Calculated properties

When rhombohedral C4VWZr2 [R-3m] is calculated with r²SCAN, the average volume per atom is 11 Å3/atom. When cassiterite (O2Sn) (-1.5% biaxial strain in the (100) plane) is calculated with AM05, the average volume per atom is 12 Å3/atom. As measured, unstrained O2Sn (P42/mnm) has a volume of 11.92 Å³/atom (diffraction). We ran GGA-PBEsol on tetragonal Au3Ni4Si [P4/mmm] (at 9 GPa) and found that its average volume per atom is 12 Å3/atom. We ran GGA-PBEsol on IrMn7 [Fm-3m] (remark: doubtful) and found that its average volume per atom is 11 Å3/atom. When Ta2V3Rh [R-3m] is calculated with HSE06, the average volume per atom is 15 Å3/atom. When cubic Fe2MnPd [Fm-3m] (at 10 GPa) is calculated with LDA (remark: doubtful), the average volume per atom is 11 Å3/atom. When AgZrPd2 [P63/mmc] is calculated with r²SCAN+SOC, the average volume per atom is 18 Å3/atom. We ran SevenNet-l3i5 (machine-learned potential) on rhombohedral Al3CuRh4 [R-3m] and found that its average volume per atom is 13 Å3/atom. When C2H9N11O8 [C2/c] is calculated with HSE06+D3(BJ), the average volume per atom is 9 Å3/atom. In the lab, it shows a volume of 9.38 Å³/atom (250 K, diffraction). We ran HSE06 on CdB2O4 [I4/m] (-1.2% uniaxial strain along [001]) and found that its average volume per atom is 10 Å3/atom. When cubic CsF3Mg [Pm-3m] (started as Pm-3m) is calculated with r²SCAN+D3(BJ)-ATM, the average volume per atom is 15 Å3/atom. When tetragonal Ag3Ga2S6Tl [I-4] is calculated with r²SCAN, the average volume per atom is 23 Å3/atom. When tetragonal CoMnZn2 [I4/mmm] (at 9 GPa) is calculated with PET-OMat-S (machine-learned potential), the average volume per atom is 12 Å3/atom. When tetragonal La4O3 [I4/mmm] (+1% biaxial strain in the (001) plane) is calculated with SevenNet-0 (machine-learned potential), the average volume per atom is 20 Å3/atom. When monoclinic Au8Zn3 [C2/m] is calculated with r²SCAN, the average volume per atom is 17 Å3/atom. When monoclinic C8H10Sb2 [P21/c] is calculated with rVV10, the average volume per atom is 10 Å3/atom.